First-principles data

Ti6Os2Be (I4/mmm, tetragonal) was studied in r2SCAN+rVV10, where its total magnetic moment per atom equals 0.0 Bohr magnetons per atom.
LiCaBO3 (P-1, triclinic) was studied in HSE06 hybrid DFT, where its calculated band gap equals 6.5 eV.
KSc2F7 (Cmmm, orthorhombic) was studied in DFT (PBE), where its total magnetic moment per atom equals 0.0 Bohr magnetons per atom.
CsCdP (P63/mmc, hexagonal) was studied in HSE06 hybrid DFT, where its calculated min. direct gap equals 1.07 eV.
NbNiAl (F-43m, cubic) was studied in DFT (PBE), where its total magnetic moment per atom equals 0.0 Bohr magnetons per atom.
Within r2SCAN+rVV10, WS4 (Cm) is found to have a mass density of 5.00 g/cc, an E_hull (compound itself excluded from the hull) of 47 meV per atom and an E_coh per atom of 4.64 eV atom⁻¹.
SrThF6 (P42/m, tetragonal) (no spin) was studied in r2SCAN+rVV10, where its shear modulus G equals 11 GPa and its modulus of elasticity in tension equals 32 GPa.
Within r2SCAN+rVV10, RbLaHf2O6 (Pmc21, orthorhombic) is found to have a total magnetic moment per atom of 0.0 Bohr magnetons per atom.
Within HSE06 hybrid DFT, NaBaCdAs2 (Pmmm) is found to have a calculated band gap of 0.1 eV.
Within an optimally tuned hybrid with spin-orbit coupling, MgZn3Se4 (I-42m) is found to have a calculated band gap of 3.2 eV.
NbS (Pnma, orthorhombic) (no spin) was studied in r2SCAN meta-GGA, where its volume equals 16 Å^3/atom. In experiments on NbS (P-6m2), the volume is 15.55 Å³/atom (diffraction).
Ni6AlP2 (P-62m) was studied in r2SCAN meta-GGA, where its enthalpy of formation equals -0.4 eV atom⁻¹.
Within r2SCAN meta-GGA, Na6Ru3O10 (P1) is found to have a mass density of 4.38 g/cc and an E_coh per atom of 4.34 eV atom⁻¹.
Within r2SCAN+U+rVV10, K3CoO3Br (P63/m, hexagonal) is found to have a calculated min. direct gap of 1.70 eV.
Within r2SCAN meta-GGA, Mn2NiGe (P4/mmm) is found to have a volume of 13 Å^3/atom.
Within DFT (PBE), Ti2Ga (P63/mmc, hexagonal) is found to have a mass density of 5.65 g/cc, an E_hull (compound itself excluded from the hull) of -11 meV per atom, an E_coh per atom of 4.80 eV atom⁻¹ and a density of states at the Fermi energy of 1.28 per eV per atom.